{"formula": "alpha-Sn", "xc": "r²SCAN", "density of electronic states g(E) within roughly 0.2 eV on either side of the Fermi level [states/eV per atom]": 0.030, "Voigt–Reuss–Hill shear modulus [GPa]": 25.33, "Young's modulus E in the Hill approximation [GPa]": 63.45, "C11 [GPa]": 66.53, "C12 [GPa]": 30.79, "C44 [GPa]": 32.01, "observed": "C11 69 GPa (cubic, single crystal), C12 29.3 GPa (inelastic neutron scattering), C44 36.2 GPa (gray tin); Sn (I41/amd): shear modulus 20.8 GPa, Young's modulus 55 GPa (298 K)"}
{"formula": "HfMoWN3 (hafnium molybdenum tungsten nitride)", "sg": "Imm2, no. 44", "xc": "SOGGA", "density of electronic states g(E) within roughly 0.2 eV on either side of the Fermi level [states/eV per atom]": 0.548}
{"formula": "Zr2Co4MgZn", "sg": "Amm2", "xc": "PET-OMat-S (machine-learned potential)", "Voigt–Reuss–Hill shear modulus [GPa]": 55.56, "Young's modulus E in the Hill approximation [GPa]": 146.7, "Poisson's ratio νH in the Hill approximation": 0.320, "vL (polycrystal) [km s⁻¹]": 5.326, "transverse elastic wave velocity in the polycrystal [km s⁻¹]": 2.741, "Debye temperature from elastic constants [K]": 376.9}
{"formula": "WSi (tungsten silicide)", "sg": "P213, no. 198", "xc": "r²SCAN", "density of electronic states g(E) within roughly 0.2 eV on either side of the Fermi level [states/eV per atom]": 0.537}
{"formula": "NbW2Al intermetallic", "sg": "P4/mmm, no. 123", "case": "67% unlike-species pairs, P4/mmm ordering", "xc": "PET-OMat-S (machine-learned potential)", "mean atomic volume [Å3/atom]": 16}
{"formula": "Li14MnCuO9 (lithium manganese copper oxide)", "sg": "P3, no. 143", "case": "+2% (0001) biaxial strain", "xc": "PBEsol+DMFT", "largest long-lived d-shell local moment in the paramagnetic state [Bohr magnetons]": 4.718, "maximum equal-time d-shell moment [Bohr magnetons]": 4.745}
{"formula": "Ti6Mo7", "sg": "R-3m", "case": "on the lattice of Ti6Cr7", "xc": "GGA-PBEsol", "calculated bandgap [eV]": 0.0}
{"formula": "ordered Mg6AgAl0.5Ga0.5", "sg": "Cmmm, no. 65", "case": "-1% (001) biaxial strain", "xc": "GGA-PBEsol", "density of electronic states g(E) within roughly 0.4 eV on either side of the Fermi level [states/eV per atom]": 0.376, "E(ε) − E(0) [meV/atom]": 0.719, "⟨σ∥⟩ (tension positive) [GPa]": -0.600}